Calculations on a freestanding sheet of BiBrPo (P3m1) (1L) with MS2 yield a theoretical smallest direct gap of 1.438 eV. With HSE06 hybrid DFT, we obtain for the (010) facet of BaO2Zn (Pna21) (film 3.7 angstroms in thickness) a theoretical smallest direct gap of 3.383 eV. Calculations on the (100) facet of AsCdCs2H (P21/m) (film 21.7 angstroms in thickness) with HSE06 hybrid DFT yield a theoretical smallest direct gap of 1.645 eV. With r2SCAN meta-GGA, we obtain for the (001) facet of Cl3K (P-1) (film 22.8 angstroms in thickness) a theoretical smallest direct gap of 2.733 eV. With HSE06 hybrid DFT, we obtain for the (110) facet of Cl6Cs2Se (Fm-3m) (film 3.6 angstroms in thickness) a theoretical smallest direct gap of 4.011 eV. Calculations on the (100) facet of OSiSr3 (Pnma) (film 3.5 angstroms in thickness) with HSE06 hybrid DFT yield a theoretical smallest direct gap of 0.443 eV. Measurements on OSiSr3 (Pnma) find an optical gap of 0.84 eV (from a Tauc plot for a direct gap, at room temperature, by diffuse reflectance, on a pressed powder). With r2SCAN+rVV10, we obtain for the (101) facet of Br4Cl2PdRb2 (I4/mmm) (film 11.8 angstroms in thickness) a theoretical smallest direct gap of 0.903 eV. With HSE06 hybrid DFT, we obtain for CaBiO3 (P21/c) a theoretical smallest direct gap of 2.458 eV. Calculations on a freestanding sheet of FGaS (P3m1) (2 layers thick) with HISS yield a theoretical smallest direct gap of 1.708 eV. Calculations on La2LuO6Sc (P3m1) with SOGGA yield a theoretical smallest direct gap of 3.679 eV. Calculations on the (100) surface of Fr2AsOF5 (I4mm) (6.4 Å film) with DFT-LDA yield a theoretical smallest direct gap of 3.484 eV. Calculations on the (110) facet of OSr2Te (Cmcm) (film 4.1 angstroms in thickness) with HISS+SOC yield a theoretical smallest direct gap of 2.718 eV. With PBEsol+D3(BJ), we obtain for a (100)-cut slab of CsHSe (approximately 10 Å thick, indexed in the ordered unit cell, with Na on the outermost Cs sites) a theoretical smallest direct gap of 2.600 eV. Calculations on the (110) facet of N2STe2Y4 (C2/m) (film 11.1 angstroms in thickness) with HSE06 hybrid DFT yield a theoretical smallest direct gap of 2.417 eV. With HSEsol, we obtain for the (11-20) surface of Rb2NaIrCl6 (P-3m1) (7.0 Å film) a theoretical smallest direct gap of 3.773 eV. Calculations on a (100)-cut slab of AgBS2 (approximately 13 Å thick, indexed in the ordered unit cell, with O on the outermost S sites) with HISS yield a theoretical smallest direct gap of 2.916 eV. Calculations on the (11-20) facet of Cd4O5Zn (R3m) (film 7.0 angstroms in thickness) with HSE06 hybrid DFT yield a theoretical smallest direct gap of 1.892 eV. In experiments on Cd0.8Zn0.2O (alloy, Fm-3m), the optical gap is 2.52 eV (film, Optical gap). Calculations on the (010) facet of AsCdSbSn (Cc) (film 4.5 angstroms in thickness) with HSE06 hybrid DFT yield a theoretical smallest direct gap of 1.470 eV. With GW (G0W0 from PBEsol), we obtain for the (101) facet of α-AlH4Na (film 13.5 angstroms in thickness) (remark: doubtful) a theoretical smallest direct gap of 7.156 eV. With HSE06 hybrid DFT, we obtain for the (010) facet of CdMgTe3Zn (Imm2) (film 8.9 angstroms in thickness) a theoretical smallest direct gap of 2.630 eV. With r2SCAN meta-GGA, we obtain for the (100) surface of stannite Ag2CdGeSe4 (I-42m) (8.8 Å film) a theoretical smallest direct gap of 0.787 eV. Calculations on the (001) facet of CaO6V2 (C2/c) (film 11.1 angstroms in thickness) with WC yield a theoretical smallest direct gap of 2.668 eV. Calculations on the (010) facet of BaO3 (Aea2) (film 10.7 angstroms in thickness) with r2SCAN+D3(BJ) yield a theoretical smallest direct gap of 3.097 eV. Calculations on the (10-10) facet of As5Ga6Sb (P31m) (film 12.1 angstroms in thickness) with HSE06@PBE yield a theoretical smallest direct gap of 1.634 eV. Calculations on a freestanding sheet of HfS4Ti (C2/m) (1L) with HISS yield a theoretical smallest direct gap of 1.659 eV. With HSE06+D3, we obtain for BSe (P-3m1) a theoretical smallest direct gap of 4.166 eV and a hole mass (harmonic mean over directions) of 0.626 m_e. Calculations on the (110) facet of AuSbSr2 (Fm-3m) (film 11.0 angstroms in thickness) with HISS+SOC yield a theoretical smallest direct gap of 0.917 eV. Calculations on the (11-20) surface of CaZrO3 (R3c) (8.4 Å film) with HSEsol yield a theoretical smallest direct gap of 5.128 eV. With GGA-PBEsol, we obtain for the (110) facet of KN2Ta (I-42d) (film 6.1 angstroms in thickness) a theoretical smallest direct gap of 0.777 eV. In the lab, bulk KN2Ta (Pbca) shows a band gap of 2.5 eV (powder, diffuse reflectance). With HISS+SOC, we obtain for a freestanding sheet of GeI4Pb (C2/m) (2 layers thick) a theoretical smallest direct gap of 2.692 eV. With optPBE-vdW, we obtain for the (001) facet of Ge3Si2 (I41/amd) (H-capped slab of thickness 7.0 Å) a theoretical smallest direct gap of 1.831 eV. Calculations on the (100) facet of K2PdS2 (Immm) (film 10.8 angstroms in thickness) with HISS yield a theoretical smallest direct gap of 1.561 eV.